Formula  Space group  Case  experiment  Method  Remark  Result
ordered In₀.₅Ga₀.₅Se  I222  +2% biaxial strain in (001), no Poisson relaxation  -  HSE06@PBE  -  calculated E_gap 0.69 eV
Zr₂NbO₆  P3̄m1  +2% (0001) biaxial strain  -  PET-OMAD-S (machine-learned potential)  -  V/N 10.7 Å³/atom
w-AlN  -  -2.4% biaxial strain in (101̄0), no Poisson relaxation  AlN (F-43m): highest zone-centre phonon = 646 cm⁻¹ (film, infrared spectroscopic ellipsometry)  GGA-PBE  without LO-TO splitting  highest optical phonon frequency at Γ 748 cm^-1
V₂TaNbO₈  Immm  +1.6% axial strain in the [001] direction  -  GGA-PBE  -  lattice parameter along the a axis 6.007 Å; unit-cell edge length b 6.624 Å; cell parameter along the c axis 6.841 Å; density ρ 6.145 g/cc; mean NN distance 1.999 Å; minimum first-shell distance around V 1.986 Å
Cd3Hg3Zn2Se8  Cmm2  -  -  Stillinger-Weber (force field)  -  bulk elastic modulus 56 GPa
ZnSnPbCl₆  P312  -  -  r²SCAN  -  calculated lowest direct bandgap 1.983 eV
TiAl₃  C2/m  -  TiAl3 (DO22, I4/mmm): formation enthalpy = -146.4 kJ/mol (298 K)  GGA-PBEsol  -  E_form -0.16 eV/atom
vacancy-ordered double perovskite K₂SnBr₆  Fm3̄m  -  K2SnBr6 (phase not stated): formation enthalpy = -1218 kJ/mol (298 K)  PET-OMAD-S (machine-learned potential)  -  E_form -1.30 eV/atom
TaMo₄  Fmmm  -  -  GGA-PBE  -  calculated E_gap 0.00 eV
VMoI₆  P3̄1m  -  -  vdW-DF-cx  -  density of states N(E) averaged over approximately E_F ± 0.2 eV 0.615 states/eV per atom; spin polarization P close to the Fermi level 69.90 %; maximum atom-resolved spin moment 2.117 μ_B
WC-type NbN  P6̄m2  -  -  r²SCAN  -  DOS at E_F 0.083 states/eV per atom
Li₂RhScO₄  P3̄m1  -  -  SCAN  doubtful: the cell isn't fully relaxed  V/N 12.1 Å³/atom
Ti₂HfMoSi₄  Pmm2  -  -  GGA-PBE  -  density of states N(E) averaged over approximately E_F ± 0.2 eV 0.640 states/eV per atom
AuLi₅Cl₆  R3  +2.4% axial strain in the [0001] direction  -  GGA-PBE  doubtful  hole eff. mass (directional harmonic avg.) 5.284 m_0
Ba₂SnTiO₆  P4/mmm  +1.5% (110) biaxial strain  -  rigid-ion Morse (force field)  -  V/N 13.6 Å³/atom
Nb3Mo3CuAl  Pmm2  -  -  LDA  -  V/N 15.3 Å³/atom
Co₇Ni  Pmm2  -1.5% (001) biaxial strain  -  r²SCAN  -  maximum distance from Ni to its first-shell neighbors 2.490 Å; out-of-plane strain ε_⊥ for the (001) orientation 1.401 %
Hf₂Si₂SO₇  Cm  -  -  r²SCAN  -  hole eff. mass (directional harmonic avg.) 1.520 m_0
BiSbSeTe₂  -  free-standing 2D crystal  -  PET-OMAD-S (machine-learned potential)  -  lowest optical phonon frequency at Γ (imaginary shown as negative) 38.27 cm^-1
Al₂Se₃  R3̄c  -  -  GGA-PBE  -  hole eff. mass (directional harmonic avg.) 0.508 m_0
ZrNb₆N₇  R3̄m  -  -  GGA-PBE  doubtful: it includes the strain energy of another functional's geometry  E_form -1.30 eV/atom
BeBrCl  Ima2  +2% [001] uniaxial strain, lateral dimensions fixed  -  GLLB-SC  -  average electron effective mass 0.51 m_0
ZrMoN2  P-3m1  -  -  revPBE  -  density of states N(E) averaged over approximately E_F ± 0.2 eV 0.313 states/eV per atom; mean carrier speed at the Fermi energy 3.622 10⁵ m/s
CsSnCl₃  Pm3̄m  lattice parameters set to CsGeCl₃ values  -  RPBE  -  hole eff. mass (directional harmonic avg.) 0.058 m_0; Hill shear modulus 12.69 GPa; Young's modulus (Voigt–Reuss–Hill average) 34.06 GPa; elastic stiffness c11 76.15 GPa; elastic stiffness c12 15.80 GPa